crystal  space group  case  measured  method  remark  result
Ba3Ir2Si4  #12  Ir-193 Mossbauer data  -  DFT-r2SCAN  -  Ir quadrupole splitting -5.18 mm/s; electric field gradient (EFG) Vzz at iridium nuclei -30.9 ×10²¹ V/m²; (Vxx − Vyy)/Vzz at the Ir site 0.73
Ba2Ag3AuBi4  #115  -  -  r²SCAN+rVV10  -  abs(CQ) for Au 31.3 MHz; highest Au NQR frequency 15.7 MHz
BaSr2Al2  #36  -  -  r²SCAN+rVV10  -  (ρλ)_max (worst transport axis) 137 ×10⁻¹⁶ Ω m²
LaCoPO  #129  -  -  r²SCAN with spin–orbit coupling  -  magnetic anisotropy constant K -0.16 MJ/m³; magnetic anisotropy ΔE -0.067 meV per magnetic atom
Fe3Pt  Cmcm  -  -  DFT-r2SCAN  -  electric field gradient (EFG) Vzz at platinum nuclei -2.70 ×10²¹ V/m²; (Vxx − Vyy)/Vzz at the Pt site 0.71
K3Co2F7  C2  at 300 K  -  r²SCAN+U  -  frequency at which the normalised accumulated lattice thermal conductivity reaches 50% 65 cm^-1; frequency at which the normalised accumulated lattice thermal conductivity reaches 90% 289 cm^-1
Sb(0001) on BaF2(110) (fluorite structure)  -  -  -  r²SCAN+rVV10  -  interfacial distance 3.28 Å
La6IrAg2  P21/c  193Ir Mössbauer spectrum  -  DFT-r2SCAN  -  Ir quadrupole splitting -1.62 mm/s; electric field gradient (EFG) Vzz at iridium nuclei -9.65 ×10²¹ V/m²; (Vxx − Vyy)/Vzz at the Ir site 0.76
hexagonal Mg2Ni  -  -  -  DFT-r2SCAN  -  ε1 at 633 nm -1.4
antiperovskite Ca3BiN  Pm-3m  C on Bi's site  -  DFT-HSE06  -  donor level (+1/0) above Ev 0.01 eV; donor ionization energy (+1/0) 1.04 eV; acceptor ionization energy (0/-1) 0.30 eV; acceptor level (0/-1) below Ec 0.75 eV
AlSiP  R3m  -  -  r²SCAN with spin–orbit coupling  -  electrical conductivity per relaxation time σ/τ of the undoped material at 600 K 2.3e-05 ×10¹⁸ per Ω m s
CuAu-ordered CuInTe2  -  -  CuInTe2 (I-42d): band gap 0.95 eV  GW (G0W0@r²SCAN)  -  calculated bandgap energy 0.83 eV
CaIrGaAl  #12  -  -  DFT-r2SCAN  -  electric field gradient (EFG) Vzz at iridium nuclei 13.7 ×10²¹ V/m²; (Vxx − Vyy)/Vzz at the Ir site 0.28
BaCu2Se2(101) grown on InSe(0001) (P63/mmc)  -  -  -  r²SCAN+rVV10 with HSE06 band edges  -  band offset VBM(BaCu2Se2) − VBM(InSe) 1.02 eV; band offset CBM(BaCu2Se2) − CBM(InSe) 1.58 eV
Cu4CoBr6F  #8  -  -  DFT-r2SCAN  -  Curie transition temperature 54 K; mean-field ordering temperature 59 K; Weiss temperature 59 K; magnon bandwidth 21 meV
Ba5Bi2OTe  P4/mmm  -  -  HSE06 with spin–orbit coupling  -  intrinsic thermopower at 300 K 168 μV K⁻¹; intrinsic thermopower at 600 K 99 μV K⁻¹; intrinsic thermopower at 900 K 66 μV K⁻¹
MgCu4Sn  F-43m  neutral Sn vacancy, Sn-rich  -  DFT-r2SCAN  ends as Mg on Sn's site beside a vacancy of Mg  formation energy 1.93 eV
Mg2NiAu  #123  -  -  DFT-r2SCAN  -  (Vxx − Vyy)/Vzz at the Mg site 0.40
ordered TaMnIrGa0.5Al0.5  #115  -  -  DFT-r2SCAN  -  electric field gradient (EFG) Vzz at iridium nuclei -2.51 ×10²¹ V/m²; (Vxx − Vyy)/Vzz at the Ir site 0.93
NiHf2S4  #8  -  -  HSE06 with spin–orbit coupling  -  intrinsic carrier concentration at 600 K 2.6e+16 per cm³; intrinsic carrier concentration at 900 K 9e+17 per cm³
Au2Ga13  #2  -  -  DFT-r2SCAN  -  electric field gradient (EFG) Vzz at gold nuclei 13.9 ×10²¹ V/m²; (Vxx − Vyy)/Vzz at the Au site 0.38; abs(CQ) for Au 185 MHz; highest Au NQR frequency 94.4 MHz
Hf4Ni3Ir  #25  -  -  DFT-r2SCAN  -  electric field gradient (EFG) Vzz at iridium nuclei 26.2 ×10²¹ V/m²; (Vxx − Vyy)/Vzz at the Ir site 0.30; abs(CQ) for Ir 517 MHz; highest Ir NQR frequency 262 MHz
SrPdPtO6  #149  -  -  r²SCAN shifted to the HSE06 gap  -  direct absorption coefficient at 589 nm 18 per μm
V2Ir2Pd  #127  -  -  DFT-r2SCAN  -  electric field gradient (EFG) Vzz at iridium nuclei -4.34 ×10²¹ V/m²; (Vxx − Vyy)/Vzz at the Ir site 0.26
rhombohedral LaAlO3  R-3c  Sr on La's site next to interstitial H  -  DFT-HSE06  shallow levels aren't counted  most positive stable charge state 1 e; min. stable charge state -2 e
Sc4FeIr3  #139  -  -  r²SCAN with spin–orbit coupling  -  magnetic anisotropy ΔE 1.1 meV per magnetic atom
SiO2 glass  -  Cu-on-Si substitution (Cu_{Si}), mean over sites  -  DFT-HSE06  this method missed its lab check; a learned potential made the glass; HSE06 spreads holes too much in silica  0 → -1 charge transition level above the valence band top, atoms fixed in the relaxed structure of charge state 0 4.43 eV; energy separation from the vertical 0 → -1 level up to the conduction band edge 3.04 eV; -1 → 0 charge transition level above the valence band top, atoms fixed in the relaxed structure of charge state -1 1.19 eV; energy separation from the vertical -1 → 0 level up to the conduction band edge 6.30 eV; -1 → -2 charge transition level above the valence band top, atoms fixed in the relaxed structure of charge state -1 5.94 eV; energy separation from the vertical -1 → -2 level up to the conduction band edge 1.55 eV
SrYIrO6  #163  Ir-193 Mossbauer data  -  DFT-r2SCAN  -  Ir quadrupole splitting 1.57 mm/s; electric field gradient (EFG) Vzz at iridium nuclei 10.2 ×10²¹ V/m²; (Vxx − Vyy)/Vzz at the Ir site 0.00
BaNb2O6(001)/CaUO4(01-12)  -  -  -  r²SCAN+rVV10  -  interfacial dipole energy 0.66 eV
C8H16Cl2CuHg2N8  #2  -  -  r²SCAN+rVV10  -  electric field gradient (EFG) Vzz at mercury nuclei -83.2 ×10²¹ V/m²; (Vxx − Vyy)/Vzz at the Hg site 0.16
GaAl3N4  P-43m  -  -  DFT-r2SCAN  -  largest linear electro-optic coefficient 0.56 pm/V; maximum n³r 5.41 pm/V; max. EO figure of merit n³r/εr (εr parallel to the field) 0.64 pm/V
AgRhGeS4  Imma  -  -  HSE06 with spin–orbit coupling  -  thermoelectric power of the undoped crystal at 900 K with density-of-states scattering -822 μV K⁻¹